First-principles data

Re2OsAl4Si2 (P4/mmm) was studied in r²SCAN, where its magnetic moment equals 0.00 μB per atom.

Within r²SCAN, UCoSi (Pnma, #62) is found to have a formation energy of -0.46 eV per atom.

La₃Rh₃CdPb₂ (Amm2, #38) was studied in r²SCAN, where its magnetic moment equals 0.00 μB per atom.

Cs₂Hf₆O₁₃ (C2/m, #12) was studied in r²SCANh, where its computed band gap equals 5.83 eV.

chalcopyrite lithium gallium diselenide was studied in r²SCAN, where its volume equals 23.3 Å³ per atom. In experiments on LiGaSe2 (Pna21), the volume is 22.98 Å³/atom (diffraction).

Within r²SCAN+U, BeMnAlO4 (P21) is found to have a volume of 8.8 Å³ per atom.

full-Heusler Li₂TlBi was studied in r²SCAN, where its magnetic moment equals 0.00 μB per atom.

Within r²SCAN, UPd₅Al₂ (I4/mmm, #139) is found to have a computed band gap of 0.00 eV.

CaOs₂N₄ (P-1, #2) was studied in the learned potential PET-MAD, at its own relaxed structure and not DFT's, where its volume, as a learned potential alone relaxes it equals 11.87 Å³ per atom, its formation energy, as a learned potential alone relaxes it equals -0.036 eV per atom and its energy above rivals, as a learned potential alone relaxes it equals 255 meV per atom.

ZrRe₂ (P6₃/mmc, #194) was studied in PBE, where its formation energy equals -0.36 eV per atom.

lead carbodiimide (PbCN₂) (Pnma, #62) was studied in r²SCAN+rVV10, where its density equals 6.61 g/cm³, its energy above competing phases equals 53 meV/atom and its cohesive energy equals 5.07 eV/atom. Experiment gives PbCN2 (Pnma) a density of 6.6 g/cm³ (293 K).

Within r²SCAN, LiMnGe (F-43m, #216) is found to have a largest atomic moment of 4.05 μB, a magnetisation of 0.87 T, a size of the spin polarisation at Fermi level of 100 % and a lead of parallel spins over the best other order of 185 meV per magnetic atom.

TlCaI₃ (Cmcm, #63) was studied in HSEsol, where its formation energy equals -1.35 eV per atom.

cristobalite-type BPO4 (I-4) (gap: G0W0) was studied in the Bethe-Salpeter equation (on r²SCAN's bands), where its binding energy of the lowest singlet exciton by the Bethe-Salpeter equation equals 1.386 eV, its height of the first bright exciton above the lowest singlet equals 676 meV, its separation of the lowest singlet from the first that isn't dark equals 568 meV and its height of the lowest singlet exciton above the lowest triplet equals 457.4 meV.

Within r²SCAN, KTiF₄ (Cmcm, #63) is found to have a formation energy of -3.52 eV per atom.

Within r²SCAN, Lu₂NbO₅(OH) (P-1, #2) (without spin polarization) is found to have a density of 7.60 g/cm³ and a cohesive energy of 6.56 eV/atom.

Within PBE, NdTaON₂ (Pnma, #62) (remark: 4f levels left out) is found to have a computed least direct gap of 0.78 eV.

Be₃GaAsTe₃ (R3m, #160) was studied in HSE06, where its computed least direct gap equals 2.09 eV.

Within HSE06, CsSnBrCl2 (P4/mbm) is found to have a computed least direct gap of 1.15 eV. In the lab, CsSnBrCl2 (alloy, Pm-3m) shows a band gap of 2.42 eV (diffuse reflectance).

Within r²SCAN+U, WF3 (Pm-3m) is found to have a magnetic moment of 0.00 μB per atom.

Within r²SCAN, Li2PtH4 (P4/mmm) is found to have a density of 5.44 g/cm³, an energy above competing phases of -19 meV/atom, a cohesive energy of 3.08 eV/atom and a states at Fermi level of 0.05 per eV per atom.

Within PBE, CsGaTe₂ (C2/c, #15) is found to have a magnetic moment of 0.00 μB per atom.

beta-manganous sulfide was studied in PBE, where its bulk modulus equals 54 GPa. In experiments on MnS (alabandite, Fm-3m), the bulk modulus is 81 GPa (XRD under pressure).

Within r²SCAN+D4, hexagonal Bi2Ge2Te5 (P-3m1) is found to have a density of 7.08 g/cm³ and an energy above competing phases of 43 meV/atom. In experiments on it, the density is 7.17 g/cm³ (trigonal, 293 K, from X-ray cell).

Within r²SCAN+D4, CuAuCl₄ (Pccm, #49) is found to have a density of 4.50 g/cm³.

Within r²SCAN+rVV10, PbSnSeS (P2₁/m, #11) is found to have a formation energy of -0.56 eV per atom.

Within r²SCAN+rVV10, CsLiCl₂ (P4/nmm, #129) is found to have a density of 3.16 g/cm³, an energy above competing phases of 3 meV/atom and a cohesive energy of 3.49 eV/atom.

Cu₂FeSiS₄ (P-4m2, #115) was studied in r²SCAN, where its volume equals 18.0 Å³ per atom.

Within r²SCAN, KPd₃BiS₂ (R-3m, #166) is found to have a formation energy of -0.50 eV per atom.

Within r²SCAN, Mn2Fe2CoAl2 (I4/mmm) is found to have a volume of 12.8 Å³ per atom.

AgBrCl (C2/m, #12) was studied in HSE06, where its computed band gap equals 1.93 eV.

Within PBE0, potassium hexafluoroiodate(V) (KIF₆) (Fm-3m, #225) is found to have a computed least direct gap of 6.28 eV and a density of 2.30 g/cm³.